First-principles data

According to PET-OMAD-S (machine-learned potential), CsI3 (#62) has a formation enthalpy of -1.01 eV per atom. In the lab, CsI3 (Pnma) shows a formation enthalpy of -361 kJ/mol (orthorhombic).
According to DFT (r2SCAN), the BaNa2S2 (11-20) surface (#164) (9.1 Å film) has a specific surface energy of 0.57 J/m².
At the DFT (PBEsol) level, the MgGeO3 (100) surface (#12) (6.2 Å film) shows a specific surface energy of 0.34 J/m².
According to BKS (force field), the (10-10) surface of low quartz (SiO2) (7.1 Å film) (remark: doubtful: the cell's symmetry or starting geometry may have kept it from a lower structure) has a specific surface energy of 3.21 J/m². In the lab, the (10-10) surface of SiO2 (P3221) shows a surface energy of 1.03 J/m² (quartz, single crystal, (10-10) face, fracture surface energy, may include dissipation, double cantilever beam cleavage).
At the DFT (LDA) level, the ordered Hf0.5Ti0.5N (110) surface (#123) (8.8 Å film) shows a theoretical VBM–CBM gap of 0.00 eV.
At the hybrid DFT (HSE06) level, ordered Mg0.5Zn0.5O (#123) shows a theoretical minimum direct band gap of 4.327 eV. As measured, Mg0.5Zn0.5O (alloy, P63mc) has a band gap of 4.5 eV (film).
According to PW91, TiCu2Al (P4mm) (remark: doubtful: it includes the strain energy of another functional's geometry) has a formation enthalpy of -0.20 eV per atom.
At the DFT (PBE) level, a Pb substitutional on Sn (PbSn) (site 2 of 2) in Cu5AuSn2 (#38) (12.5% Pb) shows a DOS near EF (about ±0.4 eV) of 0.285 states/eV per atom.
At the mBJ level, cubic ZrOS shows a theoretical largest energy gap near the Fermi level of 3.223 eV and a theoretical energy of the lowest unoccupied state relative to the highest occupied state of 3.223 eV.
According to DFT (PBEsol), a neutral missing Mg atom (VMg) in MgCaO2 (#166) (28-atom cell, from the pure elements) has a formation energy of 8.16 eV.
At the DFT (PBEsol) level, the AgO (101) surface (#131) (8.3 Å film) shows an average nearest-neighbor distance of 2.044 Å, a slab thickness between the outermost nuclei of 6.577 Å and a shortest interatomic distance d_min of 2.000 Å.
At the DFT (PBE) level, the TiNbSi4 (110) surface (#22) (8.4 Å film) shows an E_vac − EF of 4.19 eV.
At the RPBE level, the (001) surface of wulfenite (PbMoO4) (6.2 Å film) (remark: doubtful: it includes the strain energy of another functional's geometry) shows a specific surface energy of 0.14 J/m².
At the DFT (PBEsol) level, a P substitutional on Te (PTe) in PtSeTe (#156) (1 in 9) shows an energy of substitution of 0.28 eV.
At the DFT (PBEsol) level, the IrSbTe (100) surface (#29) (12.8 Å film) shows a specific surface energy of 1.19 J/m².
At the DFT (LDA) level, the TaP (11-20) surface (#187) (6.6 Å film) (remark: doubtful) shows an E_vac − EF of 4.73 eV.